1. IrPdCuAl [F-43m]: N12 (remark: without LO-TO splitting) top zone-centre optical mode 277 cm-1
2. CoI3 [R-3], 3 GPa: PBEsol+DMFT maximum long-time d-shell magnetic moment in the paramagnetic phase 0.000 μB, maximum instantaneous local moment of a d shell 1.290 μB
3. Ba2O [P4/nmm]: DFT (PBEsol) c 9.258 angstrom, crystallographic density Dx 4.082 g/cm³
4. MgZn5Te6 [P3m1]: r2SCAN meta-GGA crystallographic density Dx 5.256 g/cm³, average nearest-neighbor distance ⟨dNN⟩ 2.657 angstrom, lattice parameter a 4.356 angstrom, c 21.48 angstrom, average of the 4 shortest interatomic distances from the Te site 2.674 angstrom
5. Ni2P (dinickel phosphide) [Fm-3m]: r2SCAN meta-GGA electronic density of states near the Fermi level (within about 0.2 eV) 0.788 states/eV per atom, average Fermi velocity 4.638 10⁵ m/s, polarization-averaged intraband plasma energy 6.811 eV, directionally averaged resistivity–mean free path product 5.786 10⁻¹⁶ Ω m²
6. Be2CdZnSe4 [R3m]: r2SCAN meta-GGA crystallographic density Dx 4.994 g/cm³, average nearest-neighbor distance ⟨dNN⟩ 2.314 angstrom, lattice parameter a 3.890 angstrom, c 38.96 angstrom, average of the 4 shortest interatomic distances from the Be site 2.311 angstrom
7. LaAg2Al2 [I4/mmm]: LAK electronic density of states near the Fermi level (within about 0.2 eV) 0.544 states/eV per atom
8. FeB-type hafnium monosilicide, under +3.38% shear between [010] and [100]: DFT (PBEsol) electronic density of states near the Fermi level (within about 0.2 eV) 0.224 states/eV per atom, E_strain 9.349 meV per atom, shear stress component 5.312 GPa
9. Ruddlesden-Popper Ba2ZrO4 [I4/mmm], -3% biaxial strain in the (001) plane: HSE06 hybrid DFT volume 16.2 A^3/atom; vs measured: unstrained Ba2ZrO4 (I4/mmm): volume 17.16 Å³/atom (diffraction)
10. Ge5S3Te2 [C2/m]: r2SCAN meta-GGA average of the 6 shortest interatomic distances from the Ge site 2.855 angstrom
11. CaInFeF6 [P312]: SevenNet-l3i5 (machine-learned potential) volume 18.4 A^3/atom
12. Ba2Mg2P2O [P63/mmc]: r2SCAN meta-GGA E_form -1.65 eV per atom
13. SnSe2 [R-3m], at 3 GPa: vdW-DF3-opt1 (remark: without LO-TO splitting) top zone-centre optical mode 242 cm-1
14. LaInO3 (lanthanum indate) [P63/mmc], biaxially strained by -2.4% in the (0001) plane: M06 calculated Eg^dir 4.319 eV
15. Cu2CdPbS4 [I-42m]: r2SCAN meta-GGA calculated E_gap 0.00 eV
16. In2Ga2PAs3 [P3m1], +1.2% uniaxial strain parallel to [0001]: r2SCAN meta-GGA mean lateral strain ε_lat -0.236 %
17. TlGaPBi [Cc]: MACE-MPA-0 (machine-learned potential) Voigt–Reuss–Hill shear modulus 14.40 GPa, isotropic Young's modulus in the Voigt–Reuss–Hill (VRH) scheme 38.86 GPa, Hill-averaged Poisson ratio 0.349, aggregate compressional wave velocity VP 2.951 km/s, transverse sound velocity vt of the polycrystalline aggregate 1.420 km/s, θD^el 153.2 K
18. MgZnO2 [P4/nmm], 3 GPa: r2SCAN meta-GGA direction-averaged lattice contribution to the thermal conductivity at 300 K 17.30 W/(m·K), 300 K lattice thermal conductivity (LTC) transverse to the c axis 19.00 W/(m·K), c-axis phonon thermal conductivity κph at T = 300 K 13.89 W/(m·K), isotopically pure lattice thermal conductivity κ_pure at 300 K, averaged over x, y and z 17.68 W/(m·K)
19. Sn2STe3 [Cm]: DFT-LDA (remark: doubtful: it relaxed to a cell whose proportions differ from the given one's by over 8%) E_form -0.07 eV per atom
20. Mg2Sc2Ir4B [I4/mmm]: PET-OMat-S (machine-learned potential) Voigt–Reuss–Hill shear modulus 59.06 GPa, isotropic Young's modulus in the Voigt–Reuss–Hill (VRH) scheme 156.4 GPa, elastic stiffness coefficient c11 280.9 GPa, elastic stiffness coefficient c12 64.06 GPa, elastic stiffness coefficient c13 102.7 GPa, elastic stiffness coefficient c33 232.3 GPa
21. Al2SSe2 [Cc], biaxially strained by +1% in the (010) plane: DD-r2SCANH calculated E_gap 4.38 eV
22. MnAu2Ga [Fm-3m], +2.4% uniaxial strain parallel to [110]: r2SCAN+rVV10 electronic density of states near the Fermi level (within about 0.2 eV) 0.355 states/eV per atom, average Fermi velocity 9.191 10⁵ m/s, spin polarisation of the electronic states near the Fermi level -21.04 %, largest local magnetic moment (spin contribution) 4.203 μB
23. MnO (manganese(II) oxide) [R3m], constrained to the CoO lattice: PBEsol+SOC calculated E_gap 0.00 eV; vs measured: unstrained MnO (Fm-3m): band gap 3.7 eV
24. SrPt2In2 [I4/mmm]: HSE06 hybrid DFT (remark: without LO-TO splitting) top zone-centre optical mode 160 cm-1